crystal & symmetry & system & functional & calculated band-gap energy [eV] & observed \\
\hline
HfZn3Ga3 & R-3m & - & HSEsol & 0.0 & - \\
Nb5Fe & P4/mmm & +1.6% biaxial strain in the (001) plane, other dimensions held & DFT-HSE06 & 0.0 & - \\
LiCaRuGa3 & R3m & - & DFT-PBEsol & 0.0 & - \\
Si2CSn & Fmm2 & +3.6% biaxial strain in the (001) plane, other dimensions held & MS1 & 0.0 & - \\
Be3ZnS3Se & P3m1 & - & DFT-HSE06 & 4.0 & - \\
wurtzite-derived beryllium silicon nitride & - & +1.6% biaxial strain in the (001) plane, other dimensions held & evGW0@r2SCAN & 7.1 & - \\
InAl2P3 & I-4m2 & at 6 GPa & DFT (LDA) & 1.3 & - \\
GeBi4Te7 & P-3m1 & -2.4% uniaxial strain along [11-20], other dimensions held & GW (G0W0 from PBEsol) & 0.7 & unstrained GeBi4Te7 (layered, alternating Bi2Te3 quintuple and GeBi2Te4 septuple layers, PbBi4Te7 type, P-3m1): band gap 0.17 eV (single crystal, 23 K, ARPES) \\
ordered Mg0.5Zn0.5O & P4/mmm & -3% uniaxial strain along [110] & B3LYP & 3.9 & Mg0.5Zn0.5O (alloy): band gap 4.5 eV (film, metastable solid solution) \\
ordered Ga0.5Al0.5P0.5As0.5 & R3m & - & DFT-HSE06 & 2.1 & - \\
LuScV2O8 & I-4m2 & - & DFT-PBEsol & 2.7 & - \\
MnZn3O4 & P-43m & - & PBEsol+SOC & 0.0 & - \\
Ir2Au & I4/mmm & - & DFT-HSE06 & 0.0 & - \\
KTO & Cmmm & - & DSH & 4.7 & KTaO3 (Pm-3m): band gap 3.55 eV (295 K, spectroscopic ellipsometry) \\
Pb2SrS3 & P-3m1 & on the lattice of Ba2SrS3 & B1WC & 2.0 & - \\
OsTlOCl4 & C2/m & - & DFT-PBEsol & 0.0 & - \\